RbKSeS (space group P3m1) by MACE-MPA-0 (machine-learned potential) => bulk modulus 15 GPa
AgNO3 (space group R-3c), +3% shear strain between [0001] and [11-20] by HSE06+BSE => binding energy of the lowest direct exciton 1.444 eV, energy of the lowest bright exciton 2.806 eV
tetragonal LaYPt2B2N2 (space group P4mm, no. 99) by PET-OMat-S (machine-learned potential) => bulk modulus 175 GPa
Ga5AsSb4 (space group Cm), on the lattice of In5AsSb4 by DFT (r2SCAN) => mean distance to the nearest neighbour 2.753 Å, mean distance from the Ga site to its 4 nearest neighbours 2.801 Å
LuTlSSe (space group P-6m2) by optB88-vdW (remark: doubtful: the cell isn't fully relaxed) => volume 26.7 Å³ per atom
Al2AsSbO8 (space group Cmmm) by r²SCAN+rVV10 => formation energy -2.36 eV per atom
monoclinic TlNaCdO2 (space group C2/m, no. 12) by DFT (LDA) => calculated band gap 0.78 eV
hexagonal LaInO3 (space group P6_3/mmc, no. 194) by r²SCAN+SOC => volume 15.7 Å³ per atom; vs lab value: LaInO3 (Pnma): volume = 13.97 Å³/atom (295 K, diffraction)
trigonal Be6S5O (space group P31m, no. 157), (0001) biaxial strain, ε = +1.6% by hybrid DFT (HSE06) => calculated band gap 4.56 eV
tetragonal LaCuSi3 (space group I4mm, no. 107) by DFT (LDA) => calculated band gap 0.00 eV
orthorhombic Tl2PdCl3Br (space group Amm2, no. 38) by DFT (r2SCAN) => volume 31.8 Å³ per atom
Fr4Au4Se3S (space group Imm2) by DFT (r2SCAN) => mean distance from S to its 2 nearest neighbours 2.320 Å